In experiments on EuGe3 (P63/mmc), a = 6.409, c = 4.953 Å (293 K, synchrotron powder XRD). At the PBEsol level, EuGe3 (P63/mmc) shows a lattice parameter a of 6.215 Å, a c-axis lattice parameter of 4.850 Å, a mass density of 7.570 g/cm³ and a mean NN distance of 2.796 Å. According to PBEsol, Cu₄In₂Sn (R3̄m, #166) (remark: doubtful) has a mean density of states in a window of roughly ±0.2 eV centred on E_F of 0.259 states/eV per atom. According to mBJ, BaSrZr₂O₆ (Amm2, #38) (+1% biaxial strain in the (100) plane) (remark: doubtful: the result may have an error that comes from the set-up or the analysis) has a hole eff. mass (directional harmonic avg.) of 1.691 m0. According to r2SCAN, ScCu₂Al₃ (P6/mmm, #191) has a mean density of states in a window of roughly ±0.2 eV centred on E_F of 0.263 states/eV per atom. According to PBEsol, orthorhombic In₂W₃O₁₂ (+3% biaxial strain in the (001) plane) has an energy difference ΔE with respect to the unstrained lattice of 6.522 meV atom⁻¹ and an average in-plane stress (tensile positive) of 1.963 GPa. According to PET-OMAD-S (machine-learned potential), InAlPAs (Pmm2, #25) (at 6 GPa) has an atomic volume of 22.3 Å³/atom. At the r2SCAN level, CuIn₂AsSe₂ (I4̄m2, #119) shows a C44 of 33.29 GPa, a Voigt-Reuss-Hill Poisson ratio ν_VRH of 0.319, a polycrystalline longitudinal sound velocity of 4.054 km s⁻¹, a polycrystalline transverse sound velocity of 2.091 km s⁻¹ and a Debye temperature from elastic constants of 235.7 K. As measured, CuInS2 (chalcopyrite, I-42d) has a band gap of 1.5 eV. According to r2SCAN, CuInS₂ (Fdd2, #43) (I-42d order) has a calculated electronic band gap of 0.39 eV.